First-principles data

When FePdSe in P4/nmm is calculated with r²SCAN, the maximum local magnetic moment is 3.31 μB, the μ_0M_s is 0.00 T, the unsigned degree of spin polarisation at EF is 0.00 % and the energy by which FM order is favored over the best competing order is -145 meV per magnetic atom.

When the Hg₂As₃P (010) surface in Pc is calculated with r²SCAN, the surface energy per unit area is 0.44 J/m2.

We ran PBEsol+U on chromium tantalate (CrTaO₄) in P4̄2₁m and found that its static dielectric constant κ is 26.0. When CrTaO4 (P42/mnm) is measured, the static permittivity is 9.7 (ceramic, at 4 GHz).

We ran r2SCAN+rVV10 on SnNb₂Te₄ in P2₁/c and found that its atomic volume is 28.0 Å3/atom.

We ran r2SCAN+rVV10 on the (001) surface of CsSrAsSe4 in P21 and found that its ionization potential is 4.13 eV.

When RhCu₃Be₄ in Im3̄m (spin-orbit: if heavy) is calculated with linear response in r2SCAN, the electron-phonon coupling constant is 0.58.

We ran r2SCAN+rVV10 on Sr3YO4 in P2/c and found that its shear modulus G is 70 GPa and its E is 173 GPa.

When In₂Ta₄MoSe₁₀ in P3̄m1 is calculated with rev-vdW-DF2, the density is 8.18 g/cm^3, the energy above the lowest-energy combination of other phases is 70 meV per atom and the DOS at EF is 0.76 per eV per atom.

When V8CO10F8 in P-1 (temperature: 300) is calculated with Boltzmann equation in PET-OMat, on a structure that the potential relaxed and DFT didn't, the κC/(κP + κC) at 300 K (phonon BTE, ML potential) is 12.82 %, the 4-phonon scattering normalised by total scattering for heat-transporting modes at 300 K (phonon Boltzmann equation, MLFF) is 10.0 %, the cutoff MFP giving half of the total lattice thermal conductivity at 300 K by the BTE with a machine-learned force field is 14.7 nm, the MLIP lattice thermal conductivity in the a direction at 300 K from the phonon BTE is 4.30 W/mK, the b-axis lattice thermal conductivity at 300 K (machine-learned interatomic potential, phonon BTE) is 4.15 W/mK and the lattice thermal conductivity κL in the c direction at 300 K from the phonon BTE with a machine learning interatomic potential is 12.55 W/mK.

We ran r²SCAN on D022 TaNi₃ and found that its atomic volume is 12.0 Å3/atom. Experiment gives it a volume of 12.26 Å³/atom (diffraction).

We ran HSE06 on Zn₂SbAs in Pca2₁ and found that its computed lowest direct bandgap is 0.88 eV.

When Ta₃W in Pm3̄n is calculated with r²SCAN, the density is 16.97 g/cm^3, the energy above the lowest-energy combination of other phases is 82 meV per atom, the cohesive energy Ec is 7.94 eV per atom and the DOS at EF is 1.22 per eV per atom.

We ran r²SCAN on Nb₆C₅N in C2/m and found that its formation energy from the elements is -0.74 eV per atom.

When pyrochlore Dy₂V₂O₇ is calculated with r2SCAN+U, the density is 7.17 g/cm^3 and the energy above the lowest-energy combination of other phases is 46 meV per atom.

We ran the Boltzmann equation for a metal (on r2SCAN's electron-phonon coupling, with PBEsol's spin-orbit correction) on ScHfTiN₃ in Imm2 (spin-orbit: if heavy) and found that its phonon contribution to the electrical resistivity at 300 K at the r2SCAN level, with any spin-orbit coupling (SOC) correction included is 19.27 micro-ohm cm, its ρph(300 K) along the best-conducting direction (r2SCAN, SOC-corrected where applicable) is 16.85 micro-ohm cm, its r2SCAN electrical resistivity anisotropy ratio (max/min, including any SOC correction) is 1.38, its electron mean free path λ at 300 K (r2SCAN, with any SOC correction) is 5.0 nm, its r2SCAN Drude scattering time τ of electrons at 300 K, including any SOC correction is 6.6 fs and its ρ(300 K) for 8 nm × 8 nm wire (r2SCAN, SOC-corrected where applicable) is 25.6 micro-ohm cm.

When AlV₃O₆F₂ in Pmm2 (temperature: 300) is calculated with HSE06, the relative contribution of four-phonon processes to the scattering of heat-carrying modes at 300 K, from the Boltzmann transport equation with HSE06 is 3.6 % and the mean free path above which phonons carry half of the heat at 300 K (Boltzmann transport, HSE06) is 35.5 nm.

When the Sr₂₁La₆O₂₆ (001) surface in Immm is calculated with r²SCAN, the surface energy per unit area is 0.43 J/m2.

We ran r2SCAN+rVV10 on difluorochloronium tetrafluoroborate ((ClF₂)(BF₄)) in Amm2 and found that its magnetization M is 0.00 μB per atom.

When CuRuSe4 in P21/c is calculated with r²SCAN, the highest Γ-point phonon frequency without LO–TO splitting is 254 cm-1.

When Cs₂LiScF₆ in Fm3̄m is calculated with HSE06, the computed lowest direct bandgap is 9.15 eV.

When Ba₃VO₅ in I4/mcm is calculated with r2SCAN+U, the formation energy from the elements is -2.94 eV per atom.

We ran Meep, on r2SCAN with the gap of HSE06 on Gd2Zr2O7 in Fd-3m and found that its 193 nm extinction ratio as a wire-grid polarizer is 12.6 dB and its WGP transmittance at 193 nm is 26 %.

We ran r²SCAN on polonium dioxide (PoO₂) in P4₂/mmc and found that its computed band gap is 0.00 eV.

We ran r²SCAN on the (010) surface of HfZrCu in C2/m and found that its surface energy per unit area is 2.11 J/m2.